Simulation summary

tetragonal Zn5SeS4 (I-4m2, #119) was studied in r²SCAN+rVV10 (remark: no self-trapped carrier was found), where its energy gain upon hole self-trapping equals 0.00 eV. Within r2SCAN, orthorhombic PdYSi (Pmmn, #59) is found to have a calculated density of 6.60 g/cm3, a formation energy ΔE_cp relative to the most competing phases of -42 meV/atom, a cohesive energy of the solid of 5.35 eV per atom and a density of states at the Fermi level of 0.29 per eV per atom. Experimentally, SrB4O7 (Pmn21) has a volume of 8.37 Å³/atom (diffraction). orthorhombic SrB4O7 (Pmn2_1, #31) was studied in r2SCAN, where its volume equals 8.4 Å³ per atom. The (001) surface of Li8Cd (I4/mmm) was studied in r2SCAN, where its work function Φ equals 3.06 eV. Within r2SCAN, L12 Mn3Ge (Pm-3m) is found to have a noncollinear stabilization energy relative to the most stable collinear configuration of 94.8 meV per magnetic atom, a noncollinear stabilization energy with the crystal structure held fixed of 113.3 meV per magnetic atom, a stabilization energy of the most stable spin configuration found, collinear or not, relative to the trial's own configuration of 123.6 meV per magnetic atom, an angle between moments on the nearest non-collinearly aligned neighbours of 108 deg, a net magnetic moment per magnetic atom with unconstrained spin directions of 1.23 Bohr magnetons and a μ₀M (noncollinearity allowed) of 0.77 T. Within PBEsol, tetragonal In2Mg6N (P4/mmm, #123) is found to have a formation energy from the elements of -0.27 eV per atom. triclinic AuBi7As8S24 (P1, #1) was studied in r²SCAN+rVV10, where its formation energy from the elements equals -0.22 eV per atom. Within RPBE, the orthorhombic IrCa2Si (001) surface (Amm2, #38) (slab: large) is found to have an energy of adsorption of CO (GGA-RPBE) of -1.723 eV. Hg2Ge2Sb3P (C2) was studied in r²SCAN+rVV10, where its K_0 equals 55 GPa. SnNbS2 (P63/mmc) was studied in r²SCAN+rVV10, where its modulus of elasticity in shear equals 32 GPa and its modulus of elasticity in tension equals 84 GPa. Within r²SCAN+rVV10, Pd4Cu3Sb (Pmma) is found to have a K_0 of 173 GPa. Within r2SCAN, the (123) surface of Sc6Pt5Ag (Immm) is found to have a surface energy σ of 1.26 J/m².